DFT results

revPBE+D3 gives Heusler Ni2HfAl (space group Fm-3m, #225) a μ_spin(Ni) of 0.00 μB.
r2SCAN predicts that rutile nickel fluoride has a μ_spin(Ni) of 1.71 μB. Experimentally, NiF2 (P42/mnm) has an ordered moment of 2 μB (tetragonal, for Ni, 23 K).
HSEsol gives Heusler Ni2TiGa a μ_spin(Ni) of 0.22 μB and a μ_spin(Ti) of 0.17 μB.
HSE06 predicts that monoclinic nickel tungstate has a μ_spin(Ni) of 1.72 μB. In experiments on it, the ordered moment is 2.25 μB (single crystal, for Ni, single-crystal neutron diffraction).
BLYP predicts that barium nickel tantalate (Ba3NiTa2O9) (space group P-3m1, #164) has a μ_spin(Ni) of 1.60 μB.
LAK predicts that millerite (nickel(II) sulfide) (space group R3m, #160) has a μ_spin(Ni) of 1.07 μB. Experimentally, NiS (P63/mmc) has an ordered moment of 1.45 μB (powder, for Ni, 4.2 K, neutron diffraction).
PBE+D3 predicts that pyrite-type nickel diselenide (space group Pa-3, #205) (remark: D3 may have made this false) has a μ_spin(Ni) of 0.00 μB.
revPBE predicts that spinel trinickel tetrasulfide has a μ_spin(Ni) of 0.00 μB.
PBEsol predicts that Heusler Ni2TiIn has a μ_spin(Ni) of 0.00 μB and a μ_spin(Ti) of 0.00 μB.
PBEsol predicts that monoclinic sodium nickel oxide has a μ_spin(Ni) of 0.65 μB. As measured, it has an ordered moment of 1 μB (monoclinic Jahn-Teller distorted layered structure, powder, for Ni, neutron diffraction).
MS2 predicts that lithium nickel phosphate (LiNiPO4) (space group Pnma, #62) has a μ_spin(Ni) of 1.66 μB. As measured, LiNiPO4 (Pnma) has an ordered moment of 2.2 μB (olivine, for Ni).
revPBE gives gamma′-trinickel aluminide (space group Pm-3m, #221) a μ_spin(Ni) of 0.28 μB. In the lab, it shows an ordered moment of 0.075 μB (cubic Cu3Au type (L1_2), for Ni, magnetisation).
LDA predicts that NiSO4·H2O (space group C2/c) has a μ_spin(Ni) of 1.52 μB.
r2SCAN0 predicts that cubic nickel chromite has a μ_spin(Ni) of 1.72 μB and a μ_spin(Cr) of 2.46 μB. In experiments on NiCr2O4 (Fddd), the ordered moment is 1.83 μB (for Ni, 2 K, neutron powder diffraction) and the ordered moment is 1.49 μB (for Cr, 2 K, neutron powder diffraction).
HSEsol gives γ-Ni31Si12 a μ_spin(Ni) of 0.00 μB.
r2SCAN+U gives Ni2SiO4 (space group Fd-3m) a μ_spin(Ni) of 1.70 μB. Experiment gives Ni2SiO4 (Pnma) an ordered moment of 2.03 μB (for Ni, 2 K, neutron powder diffraction).
B3LYP gives TaNi3 (space group P21/m, #11) a μ_spin(Ni) of 0.00 μB.
r2SCAN+rVV10 gives Ni2Mo3O8 (space group P63mc) a μ_spin(Ni) of 1.62 μB. In the lab, Ni2Mo3O8 (P63mc) shows an ordered moment of 1.1 μB (hexagonal, polar honeycomb M2Mo3O8 type, single crystal, for Ni, 2 K, single-crystal neutron diffraction).
r2SCAN+D4 gives inverse spinel NiFe2O4 (space group Imma) a μ_spin(Ni) of 1.56 μB and a μ_spin(Fe) of 3.83 μB. As measured, NiFe2O4 (inverse spinel, Fd-3m) has an ordered moment of 2.22 μB (for Ni, octahedral B site, neutron diffraction) and an ordered moment of 4.86 μB (for Fe, tetrahedral A site, neutron diffraction).
BEEF-vdW gives Li3NiCoMnO6 (space group C2, #5) a μ_spin(Ni) of 1.52 μB and a μ_spin(Mn) of 2.53 μB.
B3LYP predicts that Heusler Ni2TiAl has a μ_spin(Ni) of 0.18 μB.
B3LYP predicts that Yb2Ni12P7 (space group P-6, #174) has a μ_spin(Ni) of 0.00 μB.
BLYP gives nickel phosphorus trisulfide (NiPS3) (space group C2/m, #12) (remark: it relaxed far from the starting structure) a μ_spin(Ni) of 1.21 μB. Measurements on NiPS3 (C2/m) find an ordered moment of 1.05 μB (monoclinic layered honeycomb, for Ni, quoted from earlier experiment).
HSE06+D3 gives Ni2VGa (space group Fm-3m, #225) a μ_spin(Ni) of 0.89 μB and a μ_spin(V) of 1.97 μB.
rVV10 gives nickel subsulfide (Ni3S2) (space group R32, #155) a μ_spin(Ni) of 0.00 μB.
LDA gives nickel niobate (NiNb2O6) (space group Pbcn, #60) a μ_spin(Ni) of 1.42 μB.
BEEF-vdW predicts that Ni3P (space group I-4) has a μ_spin(Ni) of 0.00 μB.
r2SCAN+D3 predicts that Ni2MnGa (space group Fm-3m, #225) has a μ_spin(Ni) of 0.55 μB and a μ_spin(Mn) of 3.62 μB. When Ni2MnGa (Fm-3m) is measured, the ordered moment is 0.24 μB (L2_1, for Ni, extrapolated to 0 K, polarised neutron scattering) and the ordered moment is 2.27 μB (for Mn, 230 K, Mn on Mn site).
r2SCAN+rVV10 predicts that kotoite-type nickel orthoborate has a μ_spin(Ni) of 1.66 μB.
LDA gives Ni2MnIn (space group Fm-3m) a μ_spin(Ni) of 0.33 μB and a μ_spin(Mn) of 3.23 μB. In the lab, it shows an ordered moment of 0.34 μB (for Ni, 15 K, XMCD) and an ordered moment of 3.7 μB (for Mn, 15 K, XMCD).
revTPSS predicts that 1T-nickel ditelluride has a μ_spin(Ni) of 0.00 μB.
revPBE+D3 gives LaNi12B6 (space group Cmc21, #36) a μ_spin(Ni) of 0.00 μB.